We ran PET-OMat-S (machine-learned potential) on Cu2SbBi [P-6m2] and found that its B0 is 72 GPa.
When SiTiN2F2 [Cmmm] (on the lattice of SiGeN2F2) is calculated with DFT (LDA), the D(E) averaged from about 0.2 eV below to about 0.2 eV above EF is 0.325 states/eV per atom and the maximum site-projected spin moment is 0.000 μB.
When ZnSnSeTe [R3m] is calculated with DFT (LDA), the conduction-band effective mass is 0.32 m0.
We ran SevenNet-0 (machine-learned potential) on ReFeCoNi [Pmmm] (remark: not the ground state) and found that its wavenumber of the lowest-lying optical phonon at the Brillouin zone centre (negative if imaginary) is 103.3 1/cm.
When zincblende GaAs [F-43m] (uniaxial [111] strain of -4.5%) is calculated with GFN1-xTB (tight binding) (remark: without LO-TO splitting), the top zone-centre optical mode is 236 1/cm. Experiment gives unstrained GaAs (F-43m) a highest zone-centre phonon of 269.1 cm⁻¹ (polycrystal, 295 K, micro-Raman).
When a free-standing 2D crystal of ZrWS4 is calculated with DFT-r2SCAN, the electron work function is 5.41 eV.
When SbO2 [Fm-3m] (at 16 gigapascals) is calculated with optB88-vdW, the cell volume per atom is 11.4 A^3/atom. As measured, SbO2 (Pna21) at ambient pressure has a volume of 12.83 Å³/atom (diffraction).
We ran DFT-PBEsol on B1 YN ((001) biaxial strain, ε = -1.6%) and found that its cell volume per atom is 13.9 A^3/atom. As measured, unstrained YN (Fm-3m) has a volume of 14.65 Å³/atom (diffraction).
We ran MACE-MPA-0 (machine-learned potential) on GaAl2ScO6 [R3] and found that its elastic stiffness coefficient c44 is 90.37 GPa, its νH is 0.288, its longitudinal sound speed in the polycrystalline material is 8.597 km s⁻¹, its speed of sound (shear waves, polycrystal) is 4.687 km s⁻¹ and its ΘD (elastic) is 727.4 K.
We ran PET-MAD-S 1.6 (machine-learned potential) on Mo5WN6 [C2/m] (uniaxial [001] strain of +3%) and found that its cell volume per atom is 10.1 A^3/atom.
We ran DFT (LDA) on ordered Ti0.5Hf0.5Si [Pmmm] and found that its ΔEf is -0.56 eV/atom.
When Bi8CuFe2Ba4 [I-42m] is calculated with DFT-PBE, the magnetic moment per atom is 0.00 μ_B/atom.
We ran HSE03 on ordered CsCl0.8I0.2 [P4/mmm] and found that its calculated VBM–CBM gap is 4.84 eV.
We ran MS2 on γ-Ge3N4 [Fd-3m] (remark: doubtful: it includes the strain energy of another functional's geometry) and found that its ΔEf is -0.09 eV/atom. Experimentally, Ge3N4 (phase not stated) has a formation enthalpy of -15.1 kcal/mol (298 K).
When zincblende GaP is calculated with DFT-PBE, the cell volume per atom is 20.9 A^3/atom. Experiment gives GaP (F-43m) a volume of 20.24 Å³/atom (diffraction).
We ran DFT-r2SCAN on Sn2LaKO6 [P4/mmm] and found that its calculated VBM–CBM gap is 2.26 eV.